With PBEsol, we obtain for Fe3Co3Ni [I4mm] (-2.4% biaxial strain in the (110) plane) a net moment of 1.8 μB/atom. With r2SCAN, we obtain for tetragonal W$_{4}$VGe$_{3}$ [I4/mcm] a density of 14.12 g/cm³, a mean distance to the nearest neighbour of 2.549 Å, a lattice constant a of 9.826 Å, a lattice constant c of 4.891 Å and a mean distance from the Ge site to its 10 nearest neighbours of 2.662 Å. Calculations on orthorhombic Al$_{4}$B$_{3}$P$_{7}$ [Imm2] with PET-OMat-S (machine-learned potential) yield an energy of formation of -0.3 eV/atom. With r2SCAN, we obtain for rhombohedral Be$_{4}$Mg$_{3}$STe$_{6}$ [R3m] an energy of formation of -0.7 eV/atom. Calculations on Fe2AlB2 [Cmmm] (+5.4% shear strain between [100] and [001]) with r2SCAN (remark: doubtful) yield an energy relative to the unstrained cell of 15.15 meV/atom and a shear stress of 9.915 GPa. With SevenNet-0 (machine-learned potential), we obtain for monoclinic V$_{3}$SrO$_{8}$ [P2$_{1}$/m] a volume of 14 Å³/atom. With r2SCAN, we obtain for cubic Cu$_{7}$Ag [Fm$\bar{3}$m] an energy of formation of 0.1 eV/atom. Calculations on tetragonal NiPt$_{2}$CoFe$_{6}$ [P4mm] (P = 7.5 GPa) with r2SCAN yield a change in volume of -3.373 %. Calculations on BaGeS2O8 [R-3m] with MACE-MPA-0 (machine-learned potential) yield a bulk modulus of 54 GPa. Calculations on gamma-SeO$_{2}$ with r2SCAN+D3(BJ) yield a longest distance from O to its first shell of neighbours of 1.813 Å. Calculations on hexagonal PdCu$_{3}$Co$_{12}$ [P$\bar{6}$m2] with LDA yield a density of states within about 0.4 eV of the Fermi level of 1.083 states/eV per atom, a spin polarisation near the Fermi level of -36.36 % and a largest spin moment on one atom of 1.520 μB. With SCAN, we obtain for monoclinic C$_{18}$H$_{10}$Cl$_{2}$N$_{2}$ [P2$_{1}$/c] (remark: doubtful: it includes the strain energy of another functional's geometry) an energy of formation of -0.1 eV/atom. With HSE06, we obtain for cubic MoSnCu$_{6}$S$_{8}$ [F$\bar{4}$3m] (P = 8 GPa) a volume of 18 Å³/atom. With MACE-MPA-0 (machine-learned potential), we obtain for cubic NbPbBaNaO$_{6}$ [F$\bar{4}$3m] (remark: without LO-TO splitting) a top optical phonon of 739 cm-1. Calculations on Ba3Sr3Zn2CdIn3 [Imm2] with PBEsol yield a density of states within about 0.4 eV of the Fermi level of 0.713 states/eV per atom. With GAM, we obtain for β-cristobalite-type GeO$_{2}$ [I$\bar{4}$2d] a volume of 17 Å³/atom. Experiment gives GeO2 (P42/mnm) a volume of 9.23 Å³/atom (diffraction). Calculations on YFe2C6 [P-31m] with PBEsol yield a lowest optical phonon at the zone centre (negative if imaginary) of -253.1 cm⁻¹. Calculations on orthorhombic RhCo$_{2}$Fe [Pmm2] with RPA@PBEsol (remark: not the ground state; doubtful: it includes the strain energy of another functional's geometry) yield an energy relative to the I-4m2 structure of -17.32 meV/atom. With LDA, we obtain for triclinic C$_{10}$H$_{15}$N$_{3}$O$_{8}$ [P1] (remark: doubtful) a hole mass (harmonic mean over directions) of 3.187 m_e. With LAK, we obtain for rhombohedral Mo$_{3}$AsP$_{2}$ [R32] (R32-ordered, unlike-pair fraction 67%) a density of states within about 0.4 eV of the Fermi level of 0.388 states/eV per atom. With r2SCAN, we obtain for orthorhombic In$_{2}$B$_{2}$NAs$_{3}$ [Amm2] (P = 9 GPa) a longest distance from N to its first shell of neighbours of 1.496 Å and a change in volume of -12.44 %. Calculations on trigonal Co$_{7}$Rh$_{2}$Ru$_{3}$ [P3m1] with r2SCAN (remark: doubtful: two programs disagree under PBEsol) yield a net moment of 1.2 μB/atom. With PET-MAD-S 1.6 (machine-learned potential), we obtain for In3Al3As5Sb [P3m1] (remark: without LO-TO splitting) a top optical phonon of 374 cm-1. Calculations on orthorhombic Zn$_{4}$Pd$_{3}$CuBa$_{2}$ [C222] (uniaxial [100] strain of -1%) with r2SCAN yield a lattice constant a of 6.535 Å, a lattice constant b of 10.17 Å, a lattice constant c of 6.266 Å, a density of 7.330 g/cm³, a mean distance to the nearest neighbour of 2.704 Å and a shortest distance from Pd to its first shell of neighbours of 2.542 Å.